Calculated properties

Q: What does GGA-PBEsol give for MgScSe2I [I-4m2] (remark: without LO-TO splitting)?
A: The highest Γ-point phonon frequency is 295 cm^-1.

Q: What does GGA-PBEsol give for Al2AsBi [R3m] (remark: without LO-TO splitting)?
A: The highest Γ-point phonon frequency is 343 cm^-1.

Task: estimate the GGA-PBE result for ordered Ba0.5Ca0.5Si2 [P-3m1] (with the lattice vectors of BaSrSi4) (remark: without LO-TO splitting).
Answer: highest Γ-point phonon frequency 385 cm^-1

Task: estimate the MACE-MPA-0 (machine-learned potential) result for MnCu3 [Pm-3m] (remark: not the ground state; without LO-TO splitting).
Answer: highest Γ-point phonon frequency 225 cm^-1

Task: estimate the PET-OMat-S (machine-learned potential) result for a sheet of InTe (-2% biaxial strain in its plane) (remark: without LO-TO splitting).
Answer: highest Γ-point phonon frequency 199 cm^-1

Task: estimate the GGA-PBEsol result for MgGa2GeN4 [Pmm2] (-2% biaxial strain in the (001) plane) (remark: without LO-TO splitting).
Answer: highest Γ-point phonon frequency 768 cm^-1

Task: estimate the PET-OMat-S (machine-learned potential) result for ordered AlAs0.875Sb0.125 [Pm] (remark: without LO-TO splitting).
Answer: highest Γ-point phonon frequency 367 cm^-1

Q: What does PET-OMat-S (machine-learned potential) give for TaCu [Cmmm] (with the lattice vectors of TaAg) (remark: without LO-TO splitting)?
A: The highest Γ-point phonon frequency is 109 cm^-1.

Task: estimate the PET-OMat-S (machine-learned potential) result for ZrW2N3 [I4/mmm] (remark: without LO-TO splitting).
Answer: highest Γ-point phonon frequency 610 cm^-1

Q: What does PET-OMat-S (machine-learned potential) give for WZ indium monophosphide (uniaxial [0001] strain of +1.5%) (remark: without LO-TO splitting)?
A: The highest Γ-point phonon frequency is 306 cm^-1.
When InP (F-43m) is measured, the highest zone-centre phonon is 304 cm⁻¹ (at room temperature, by Raman scattering, on a single crystal).

Q: What does SevenNet-l3i5 (machine-learned potential) give for LiBiO2 [R-3m] (remark: without LO-TO splitting)?
A: The highest Γ-point phonon frequency is 439 cm^-1.

Q: What does GGA-PBEsol give for hexagonal diamond Si [P63/mmc] (-0.5% uniaxial strain along [1-100]) (remark: without LO-TO splitting)?
A: The highest Γ-point phonon frequency is 505 cm^-1.
Experiment gives unstrained Si (4-layer polytype, P63/mmc) a highest zone-centre phonon of 516 cm⁻¹ (powder, Raman at room temperature).

Q: What does PET-OMAD-S (machine-learned potential) give for SrAg2Si2 [I4/mmm] (+2% biaxial strain in the (001) plane, other dimensions held) (remark: without LO-TO splitting)?
A: The highest Γ-point phonon frequency is 392 cm^-1.

Q: What does non-SCC DFTB (tight binding) give for 3C-carborundum (+3% (001) biaxial strain, out-of-plane dimension fixed) (remark: without LO-TO splitting)?
A: The highest Γ-point phonon frequency is 550 cm^-1.
In experiments on unstrained SiC (3C (zinc blende), F-43m), the highest zone-centre phonon is 797.5 cm⁻¹ (292 K, FTIR reflectance).

Task: estimate the MACE-MPA-0 (machine-learned potential) result for LiSbTe2 [P-3m1] (-3% strain along [0001], no Poisson relaxation) (remark: without LO-TO splitting).
Answer: highest Γ-point phonon frequency 232 cm^-1

Q: What does MACE-MPA-0 (machine-learned potential) give for InAuO [Cmme] (remark: without LO-TO splitting)?
A: The highest Γ-point phonon frequency is 543 cm^-1.

Q: What does SevenNet-l3i5 (machine-learned potential) give for TiNbN2 [P-6m2] (remark: without LO-TO splitting)?
A: The highest Γ-point phonon frequency is 603 cm^-1.

Task: estimate the Stillinger-Weber (force field) result for a 2D sheet of WSeTe (remark: without LO-TO splitting).
Answer: highest Γ-point phonon frequency 343 cm^-1

Task: estimate the PET-OMAD-S (machine-learned potential) result for PdCu7 [Pmm2] (remark: without LO-TO splitting).
Answer: highest Γ-point phonon frequency 263 cm^-1

Q: What does LDA give for ScSbSe2Te [R3m] (remark: without LO-TO splitting)?
A: The highest Γ-point phonon frequency is 257 cm^-1.

Q: What does PET-MAD-S 1.6 (machine-learned potential) give for Sn2Ge2SSe3 [R-3m] (remark: without LO-TO splitting)?
A: The highest Γ-point phonon frequency is 223 cm^-1.

Q: What does PET-OMAD-S (machine-learned potential) give for K5SCl3 [P-62m] (remark: without LO-TO splitting)?
A: The highest Γ-point phonon frequency is 195 cm^-1.

Task: estimate the PET-MAD-S 1.6 (machine-learned potential) result for rock-salt scandium monoselenide (remark: without LO-TO splitting).
Answer: highest Γ-point phonon frequency 249 cm^-1

Task: estimate the LDA result for CsCl-type caesium hydride (remark: without LO-TO splitting).
Answer: highest Γ-point phonon frequency 426 cm^-1